InScSb2Te6, neutral In on the Sb site (In_Sb) (site 1 of 2) in a sheet, 20-atom cell, from the pure elements by PET-OMAD-S (machine-learned potential) -> defect formation enthalpy ΔHf -0.31 eV
TaGa3 in I4/mmm, (100) surface, 7.7 Å film by GGA-PBE -> E_vac − EF 4.43 eV
orthorhombic ordered Ga0.2Al0.8Sb in Imm2, #44, (100) surface, 8.7 Å film by vdW-DF2 (remark: doubtful: it includes the strain energy of another functional's geometry) -> specific surface energy 0.53 J m-2
trigonal BeCdSeTe in P3m1, #156, (11-20) surface, 12.5 Å film by r2SCAN+rVV10 -> electron affinity χ 3.69 eV
3C-SiC in F-43m, #216, (110) surface, 12.3 Å film, hydrogen-capped by HSE06@PBE -> electron affinity χ 2.91 eV
epsilon-MoO3, 2D form, 2 layers by HSE06@PBE -> ionisation energy 9.57 eV; vs measured: MoO3 (Pnma): ionisation energy 9.5 eV
monoclinic GeSi2N4 in Cc, #9, Ge-site In (In_Ge), 1 in 4 by GGA-PBEsol -> cell length a 6.576 angstrom, b 9.465 angstrom, unit cell dimension c 5.731 angstrom, average nearest-neighbor distance at the 4-coordinate dopant site 2.056 angstrom, relative change in volume per atom 3.335 %
LiSrAl2InP4 in P-42m by GGA-PBEsol -> electron effective mass 0.13 m_e
trigonal Mn-Fe-Pt compound MnFePt in P3m1, #156, (11-20) surface, 3.9 Å film by PET-OMat-S (machine-learned potential) -> specific surface energy 1.95 J m-2
BaSnF4 in P4/nmm, sheet, 1 layer by PBE0@PBE -> electron affinity χ 0.88 eV
hexagonal molybdenum nitride (MoN) in P6_3/mmc, #194, N-site O (O_N), 25% O by RPBE -> DOS near EF (about ±0.4 eV) 0.599 states/eV per atom
AlPS4 in P222 by PBE+D3(BJ) -> cell length a 5.637 angstrom, b 5.640 angstrom, unit cell dimension c 9.200 angstrom; vs measured: a = 5.61, b = 5.67, c = 9.05 Å (diffraction, on the paper's own axes)
MnGa4 in Im-3m, neutral Mn vacancy, 30-atom cell, Mn-rich by GGA-PBEsol -> defect formation enthalpy ΔHf 2.35 eV
B27 FeB, Fe-site Co (Co_Fe), 12.5% Co by GGA-PBE -> DOS near EF (about ±0.4 eV) 0.766 states/eV per atom, near-EF spin polarization -61.36 %, total magnetization of the cell 7.962 Bohr magnetons, maximum site-projected spin moment 1.288 Bohr magnetons
TlIn2P3 in P3m1, (11-20) surface, 4.2 Å film by HSEsol -> ionisation energy 5.69 eV
trigonal Ni-Fe-Pd-Co compound Ni3Fe4Pd2Co3 in P321, #150 by EAM (force field) -> G_Hill 45.55 GPa, Young's modulus (Voigt–Reuss–Hill average) 124.1 GPa, maximum zone-centre vibrational frequency of the computational cell 276.8 cm^-1, excess enthalpy over a mechanical mixture of P-6m2 NiFe2Co and P-6m2 NiPd2Co -18.75 meV per atom
trigonal Al2NP in P3m1, #156, N-site C (C_N), 1 in 9 by MACE-MPA-0 (machine-learned potential) -> substitutional energy 2.30 eV
orthorhombic ordered AlP0.6As0.4 in Imm2, #44, (100) surface, 7.9 Å film by r²SCAN (remark: doubtful: it includes the strain energy of another functional's geometry) -> specific surface energy 0.95 J m-2
rhombohedral Hf3Si3N8 in R3, #146, neutral missing Hf atom (V_Hf), 28-atom cell, from the pure elements by GGA-PBEsol -> defect formation enthalpy ΔHf 11.38 eV
orthorhombic Se in Pbam, #55, (110) surface, 18.1 Å film by GGA-PBEsol (remark: doubtful) -> DOS near EF (about ±0.2 eV) 0.440 states/eV per atom
trigonal cesium scandium tungsten oxide (CsScW2O8) in P-3m1, #164 by r²SCAN -> maximum zone-centre vibrational frequency of the computational cell 1018 cm^-1
trigonal ordered AlP0.5As0.5 in P3m1, #156, neutral missing Al atom (V_Al) (next to 1 As and 3 P), 36-atom cell, from the pure elements by GGA-PBE -> defect formation enthalpy ΔHf 4.69 eV
2H-MoTe2 in P6_3/mmc, #194 by HSE06@PBE -> calculated electronic band gap 1.09 eV; vs measured: band gap 0.83 eV (2H hexagonal)
monoclinic GaB2As3 in Cm, #8, neutral missing B atom (V_B), 30-atom cell by r²SCAN -> average nearest-neighbor outward relaxation at the defect site -0.034 angstrom, maximum atomic displacement in the host lattice 0.164 angstrom
orthorhombic Al4GaP3As2 in Imm2, #44, (100) surface, 4.0 Å film by HSE06@PBE -> calculated electronic band gap 2.82 eV
orthorhombic magnesium scandium gallium oxide (MgScGaO4) in Imma, #74 by rSCAN -> calculated widest DOS gap near the Fermi level EF 4.045 eV, calculated electronic gap between occupied and empty levels 4.045 eV
trigonal Mn-Co-Ni compound MnCoNi in P3m1, #156 by GGA-PBEsol -> volume per atom 10.2 Å³/atom
monoclinic Ti-Mo-Ni compound TiMoNi4 in C2/m, #12, (110) surface, 5.0 Å film by r²SCAN -> E_vac − EF 4.40 eV
monoclinic WGeSi in Cm, #8, (010) surface, 6.9 Å film by GGA-PBEsol -> mean distance to the closest neighbouring atom 2.545 angstrom, z_max − z_min of the slab's atomic positions 4.964 angstrom, shortest interatomic contact 2.491 angstrom
strontiofluorite (SrF2), (111) surface, 13.5 Å film by HSE06@PBE -> calculated electronic band gap 8.34 eV
orthorhombic ordered Hf0.5Zr0.5O2 in Cmmm, #65, (100) surface, 13.8 Å film by GGA-PBE -> mean distance to the closest neighbouring atom 2.030 angstrom, z_max − z_min of the slab's atomic positions 13.22 angstrom, shortest interatomic contact 1.962 angstrom
orthorhombic iron bismuth iodide (FeBiI) in Pmn2_1, #31 by GGA-PBEsol -> cell length a 3.734 angstrom, b 5.839 angstrom, unit cell dimension c 6.522 angstrom, D_calc 9.150 g/cc, mean distance to the closest neighbouring atom 2.615 angstrom, shortest interatomic contact 2.612 angstrom